Computed values

Compound & Symmetry & Case & Theory & Remark & Result & expt. \\
\hline
MnB$_2$ (manganese diboride) & P6/mmm, no. 191 & neutral vacancy on the boron sublattice, 24-atom cell & DFT-PBE & not the ground state & mean outward NN displacement Δr around the defect -0.055 Å; maximum atomic displacement in the host lattice 0.055 Å & - \\
alpha-gallium nitride & - & neutral vacancy on the gallium sublattice, 36-atom cell & DFT-PBE & - & computed max. energy gap near E$_F$ 1.117 eV; computed electronic gap between occupied and empty levels 0.106 eV & undoped GaN (2H, P63mc): band gap 3.39 eV (300 K) \\
GaAl$_2$Sb$_3$ & - & (11-20) slab, about 9 Å thick ({110} on the underlying cubic axes), with As for the outermost Sb & DFT-PBEsol & - & ionisation energy 4.94 eV & - \\
AuS (gold monosulfide) & - & (10-10) slab, about 10 Å thick, with Se for the outermost S & DFT-PBEsol & - & computed VBM–CBM gap 0.00 eV & - \\
WMoS4 & Cm & - & DFT-HSE06 & - & computed direct band gap 2.188 eV & WMoS4 (alloy, P63/mmc): smallest direct gap 1.85 eV (photoluminescence) \\
3R-molybdenum disulfide & - & atomically thin sheet, 4 layers & PBE+D3(BJ) & doubtful & ionisation energy 5.30 eV & MoS2 (2H monolayer, P63/mmc): ionisation energy 6.02 eV (monolayer, UPS) \\
ordered Hf$_{0.6}$Zr$_{0.4}$N & R-3m, no. 166 & neutral hydrogen interstitial, 30-atom cell, from the pure elements & DFT-r2SCAN & - & E$_{form}$ 1.22 eV & - \\
SnS2 & Fd-3m & (001) surface, 7.9 Å film & PBE0@PBE & - & computed direct band gap 2.563 eV & bulk SnS2 (CdI2 type (C6), P-3m1): smallest direct gap 2.88 eV (direct transition, optical absorption) \\